Calculated properties

Formula & Space group & Case & Method & Remark & Result & experimental value \\
\hline
Y2AgAl8 & P4/mmm, no. 123 & neutral Al vacancy defect (site 1 of 3), supercell of 33 atoms & DFT-PBEsol & - & D(E) averaged from about 0.4 eV below to about 0.4 eV above E_F 0.346 states/eV per atom & - \\
alpha-PbO2-type SnO2 & Pbcn & Cu substituting for Sn, 1 in 16 & r2SCAN+rVV10 & doubtful & calculated largest energy gap near the Fermi level 1.006 eV & SnO2 (Pbcn): band gap = 3.74 eV (film, optical transmission) \\
LaNiRuGe2(100) surface & I-4m2, no. 119 & t_film = 10.2 Å & r2SCAN+rVV10 & - & WF 3.8 eV & - \\
Ru2NiGeSi2 & P4/mmm, no. 123 & - & vdW-DF2 & doubtful: it includes the strain energy of another functional's geometry & E_f 0.1 eV atom⁻¹ & - \\
TaPt & P4/nmm & - & SCAN+rVV10 & doubtful: it includes the strain energy of another functional's geometry & E_f -0.7 eV atom⁻¹ & - \\
PuGe3 & P4/mmm, no. 123 & La-for-Pu substitution, site fraction 1/8 & DFT-PBEsol & - & a-axis lattice constant 4.215 angstrom; c-axis lattice parameter 4.172 angstrom; mean dopant-site bond length (CN = 12) 3.029 angstrom; ΔV/V (per-atom volumes) 1.962 % & - \\
åkermanite-type Sr2CuSi2O7 & - & Bi-for-Cu substitution, site fraction 1/4 & AM05+U & - & total spin magnetic moment of the cell 2 μ_B; maximum local spin moment 0.687 μ_B & - \\
MoVS3Se & P1, no. 1 & Sb-for-Mo substitution (next to 4 S and 2 Se), site fraction 1/4 & r2SCAN+D3(BJ) & - & D(E) averaged from about 0.4 eV below to about 0.4 eV above E_F 0.502 states/eV per atom & - \\
Ca2PbI6 & P-31m, no. 162 & two-dimensional structure, 2L & DFT (LDA) & - & cleavage energy E_cl 0.2 J m-2 & - \\
LiCaBi & Pnma & (100) surface, 15.4 Å film & DFT (r2SCAN) & - & electron affinity (EA) 2.7 eV & - \\
FeCo2NiB4 & Pm, no. 6 & Al-for-Fe substitution, site fraction 1/4 & DFT-PBEsol & - & substitution energy E_sub 1.6 eV & - \\
KNbO3 (potassium metaniobate) & R-3, no. 148 & - & AM05 & - & calculated energy gap 3.9 eV & - \\
NiS6F2 & P-1, no. 2 & - & BEEF-vdW & doubtful: it includes the strain energy of another functional's geometry & E_f -0.5 eV atom⁻¹ & - \\
RhAsTe & P213, no. 198 & - & DFT-PBEsol & - & E_f -0.5 eV atom⁻¹ & - \\
LaCoGe2(001) surface & Cmcm, no. 63 & t_film = 12.6 Å & DFT (r2SCAN) & - & WF 3.8 eV & - \\
ordered Ta0.6Nb0.4N & P-6m2, no. 187 & neutral N interstitial, supercell of 40 atoms & mBEEF & - & D(E) averaged from about 0.4 eV below to about 0.4 eV above E_F 0.118 states/eV per atom & - \\
ordered Mg0.5Zn0.5Si0.5Ge0.5P2 & I-4, no. 82 & - & DFT-PBEsol & - & E_f -0.3 eV atom⁻¹ & - \\
MgLa3In12 & P4/mmm, no. 123 & Hf-for-La substitution (site 1 of 2), site fraction 1/6 & hybrid DFT (HSE06) & doubtful & substitution energy E_sub 2.2 eV & - \\
MoCr4Pt & F-43m, no. 216 & neutral Mo-on-Pt antisite, 24-site supercell, all Δμ = 0 relative to the elemental phases & DFT (r2SCAN) & - & defect formation enthalpy ΔH_f 0.6 eV & - \\
VAu3 & P4/nmm & (100) surface, 7.8 Å film & DFT (LDA) & - & WF 4.8 eV & - \\
Fe2NiAs(100) surface & I-4, no. 82 & t_film = 9.1 Å & DFT (r2SCAN) & doubtful: it includes the strain energy of another functional's geometry & surface energy per unit area 1.2 J m-2 & - \\
CoPtNi3Al5 & P4mm, no. 99 & Ga-for-Al substitution (site 5 of 5), site fraction 1/20 & BEEF-vdW & doubtful: it includes the strain energy of another functional's geometry & substitution energy E_sub 0.6 eV & - \\
VMo2C2(11-20) surface & R-3m, no. 166 & t_film = 7.4 Å & hybrid DFT (HSE06) & doubtful: it includes the strain energy of another functional's geometry & surface energy per unit area 3.1 J m-2 & - \\
Al2SnWO8 & Cm, no. 8 & - & DD-RSH-CAM & - & calculated largest energy gap near the Fermi level 5.057 eV; calculated highest occupied to lowest unoccupied eigenvalue gap 5.057 eV & - \\
YSc4GaN6 & P2/m, no. 10 & - & optB88-vdW & - & calculated largest energy gap near the Fermi level 0.366 eV; calculated highest occupied to lowest unoccupied eigenvalue gap 0.366 eV & - \\
HfTa3N6 & P21/m & neutral N vacancy (site 5 of 6), 40-atom cell, from the pure elements & hybrid DFT (HSE06) & doubtful: it includes the strain energy of another functional's geometry & defect formation enthalpy ΔH_f 2.7 eV & - \\
Mg5AgSn4 & P4/mmm, no. 123 & neutral H in an interstitial position, 40-site supercell, all Δμ = 0 relative to the elemental phases & N12 & doubtful: it includes the strain energy of another functional's geometry & defect formation enthalpy ΔH_f 0.8 eV & - \\
SrCu2In5(001) surface & C2/m, no. 12 & t_film = 4.0 Å & DFT-PBEsol & - & surface energy per unit area 0.8 J m-2 & - \\
TiPdGe & P-6m2, no. 187 & - & rMS-RPBEl & - & D(E) averaged from about 0.2 eV below to about 0.2 eV above E_F 0.477 states/eV per atom; ⟨v_F⟩ 3.897 10⁵ m/s & - \\
Rb2PdN2O4Cl2 & Cmce, no. 64 & neutral Cu in an interstitial position, supercell of 44 atoms & DFT (r2SCAN) & - & maximum displacement of a host atom from its unrelaxed position 1.524 angstrom & - \\
Mg3BN3 (magnesium boronitride) & P4/mmm, no. 123 & (110)-oriented surface, t_film = 10.9 Å & BLYP & - & electron affinity (EA) 2.8 eV & - \\
Pd5Zn2Si(100) surface & Pbam, no. 55 & t_film = 5.4 Å & DFT (r2SCAN) & - & D(E) averaged from about 0.2 eV below to about 0.2 eV above E_F 0.402 states/eV per atom & - \\